Simulation summary

formula; symmetry; case; theory; remark; result; lab value
TaSnS4; P-3m1; neutral Sn vacancy, 24-atom cell; r2SCAN+D3(BJ); -; "mean outward shift of the defect site's first shell of neighbours 0.020 Å; largest shift of a host atom 0.021 Å"; -
monoclinic In2Ga3AlAsP5; Cm, #8; -; DFT-PBEsol; -; electron effective mass 0.12 electron masses; -
trigonal Pt2Se3Te; P3m1, #156; two-dimensional crystal, 1 layer; DFT (LDA); doubtful; electron affinity 4.89 eV; -
tetragonal FeCo2Ni(100) slab; I-4m2, #119; 7.0 Å film; EAM (force field); -; surface energy 1.91 J/m²; -
orthorhombic Nb2O5(100) slab; Pmmn, #59; 9.5 Å film; PBE0@PBE; -; ionization energy 7.87 eV; Nb2O5 (phase not stated): ionisation energy 7.79 eV
orthorhombic HFeO2; Pmn2_1, #31; Ga_{Fe} center, 1 in 8; DFT-PBEsol; -; substitution energy -1.14 eV; -
zinc-blende HgTe; -; -; AM05; -; volume 35.0 Å³ per atom; volume 33.70 Å³/atom (diffraction)
trigonal LiTi3S6; P-3m1, #164; neutral Ti_{Li} center, 40-atom cell; PBE+D3(BJ); -; "mean outward shift of the defect site's first shell of neighbours -0.043 Å; largest shift of a host atom 0.081 Å"; -
chalcopyrite CdGeAs2(110) slab; -; 4.2 Å film; DFT-r2SCAN; -; surface energy 0.48 J/m²; -
cubic Si4GeC3; P-43m, #215; -; PET-OMat-S (machine-learned potential); -; formation energy 0.19 eV per atom; -
cubic Ge5C3; P-43m, #215; -; DFT-PBE; -; bulk modulus 124 GPa; -
orthorhombic GaAl2N3; Cmc2_1, #36; neutral V_{Al} center (site 1 of 2), 48-atom cell; DFT-PBEsol; -; "net spin moment of the cell 3 μB; largest spin moment on one atom 0.445 μB"; -